Calculated properties

| formula | space group | system | experimental value | theory | remark | result |
|---|---|---|---|---|---|---|
| SnSi2C3 | P63mc | - | - | r2SCAN | - | m_h* (harmonic average over directions) 0.560 m_0; arithmetic mean of the Voigt and Reuss shear moduli 143.8 GPa; E_Hill 343.5 GPa; stiffness matrix element C11 392.2 GPa; stiffness matrix element C12 96.61 GPa |
| Pb6C5Ge | Pmm2 | - | - | SCAN | doubtful: it includes the strain energy of another functional's geometry | formation energy 1.28 eV/atom |
| Ag3Sb | Pm-3m, #221 | - | Ag3Sb (Pmm2): volume = 18.93 Å³/atom (diffraction) | optB88-vdW | - | V/N 20.0 Å^3/atom |
| MgAl | R-3m, #166 | +1% [1-100] uniaxial strain | - | AM05 | - | density of states N(E) averaged over approximately E_F ± 0.2 eV 0.412 states/eV per atom; mean Fermi speed 11.79 10⁵ m/s |
| BaCdSb2 | I4/mmm, #139 | -3% (001) biaxial strain | - | RPBE | - | strain energy 15.85 meV atom⁻¹; average in-plane stress (σ_xx + σ_yy)/2 (tensile > 0) -2.640 GPa |
| CoCu | P-6m2, #187 | - | - | PBEsol | - | net magnetic moment μ 0.77 Bohr magnetons per atom |
| In3Sn | Cmmm, #65 | -0.75% (010) biaxial strain | - | PBE | - | density of states N(E) averaged over approximately E_F ± 0.2 eV 0.456 states/eV per atom; mean Fermi speed 9.754 10⁵ m/s; average in-plane stress (σ_xx + σ_yy)/2 (tensile > 0) -0.555 GPa |
| K2Sb2TiS6 | P-3 | - | - | MACE-MPA-0 (machine-learned potential) | - | V/N 26.7 Å^3/atom |
| ZrPtS2Se2 | P-3m1, #164 | - | - | WC | - | density of states N(E) averaged over approximately E_F ± 0.2 eV 0.133 states/eV per atom |
| ordered LuTa0.5Nb0.5O4 | P2, #3 | +2.4% (010) biaxial strain | - | PBE | - | average in-plane stress (σ_xx + σ_yy)/2 (tensile > 0) 6.368 GPa |
| AgAuS | Cmcm, #63 | - | - | rSCAN | - | average electron effective mass 0.12 m_0 |
| ZrPN3 | Amm2, #38 | - | - | PBEsol | without LO-TO splitting | top zone-centre optical mode 1084 cm^-1 |
| RuIr2Si6 | P-3m1 | - | - | r2SCAN | - | formation energy -0.43 eV/atom |
| ordered Zr0.75Hf0.25O2 | P4/mmm, #123 | pressure: 4.5 GPa | - | r2SCAN | - | V/N 10.8 Å^3/atom |
| V2PBr | Amm2 | at 10 GPa | - | r2SCAN | - | density of states N(E) averaged over approximately E_F ± 0.4 eV 0.549 states/eV per atom; largest single-site spin moment (m_max) 1.637 Bohr magnetons |
| ordered W0.5Mo0.5N | Pmm2, #25 | - | - | PBEsol | doubtful: it includes the strain energy of another functional's geometry | formation energy -0.44 eV/atom |